* ordered Ba<sub>2</sub>Sn<sub>0.875</sub>Ge<sub>0.125</sub>S<sub>4</sub> (P1, #1): r²SCAN+rVV10 volume 28.5 Å³ per atom
* Ra<sub>4</sub>Ge<sub>2</sub>O (P2<sub>1</sub>/m, #11): r²SCAN volume 38.4 Å³ per atom
* La<sub>3</sub>Ni<sub>3</sub>Zn (Cmcm, #63): PBEsol volume 20.2 Å³ per atom
* Pr<sub>2</sub>Ti<sub>3</sub>O<sub>8</sub>Br<sub>2</sub> (Pbcn, #60): r²SCAN volume 15.2 Å³ per atom
* RuZn<sub>16</sub>Sn<sub>15</sub>As<sub>24</sub>N<sub>8</sub> (P1, #1): r²SCAN volume 21.4 Å³ per atom
* Ba<sub>2</sub>As<sub>2</sub>Se<sub>5</sub> (P2<sub>1</sub>, #4): r²SCAN volume 30.1 Å³ per atom; vs measured: volume = 29.21 Å³/atom (293 K, diffraction)
* CuAlP<sub>2</sub>S<sub>6</sub> (P2<sub>1</sub>/c, #14): r²SCAN+D4 volume 20.0 Å³ per atom
* CsTaWO<sub>6</sub> (Imma, #74): r²SCAN volume 15.6 Å³ per atom
* MgZr3N (Pm-3m): r²SCAN volume 18.4 Å³ per atom
* Ti<sub>4</sub>VSi<sub>3</sub> (I4/mcm, #140): r²SCAN volume 14.7 Å³ per atom
* skutterudite Co<sub>2</sub>Ge<sub>3</sub>Se<sub>3</sub>, non-spin-polarized: r²SCAN+rVV10 volume 17.6 Å³ per atom; vs measured: Co2Ge3Se3 (R3): volume = 17.86 Å³/atom (diffraction)
* Si<sub>2</sub>BP (Pca2<sub>1</sub>, #29): r²SCAN volume 15.3 Å³ per atom
* NbMoB (Cmcm): PBEsol volume 12.6 Å³ per atom
* tribarium diarsenide (Pnma, #62): r²SCAN+rVV10 volume 37.0 Å³ per atom
* Ca<sub>7</sub>Ce<sub>8</sub>Re<sub>8</sub>CuH<sub>48</sub> (R3m, #160): r²SCAN volume 10.9 Å³ per atom
* Ta3Mo2 (R-3m): r²SCAN volume 16.9 Å³ per atom
* Pd5GaAs (P4/mmm): r²SCAN volume 15.4 Å³ per atom
* La<sub>2</sub>TeI<sub>2</sub> (R-3m, #166): r²SCAN+rVV10 volume 38.6 Å³ per atom
* CaMg<sub>3</sub>Zn<sub>12</sub>S<sub>16</sub> (I-43m, #217): r²SCAN volume 20.7 Å³ per atom
* Zr4NiP (I422): r²SCAN volume 18.4 Å³ per atom
* CrTi<sub>15</sub>N<sub>16</sub> (Im-3m, #229): PBEsol volume 9.2 Å³ per atom
* Zn2Te3O8 (C2/c): r²SCAN volume 14.8 Å³ per atom; vs measured: volume = 14.82 Å³/atom (diffraction)
* La<sub>5</sub>Cu<sub>2</sub> (C2/c, #15): r²SCAN volume 30.5 Å³ per atom
* Sc<sub>5</sub>AsSe<sub>5</sub> (C2/m, #12): r²SCAN+rVV10 volume 21.7 Å³ per atom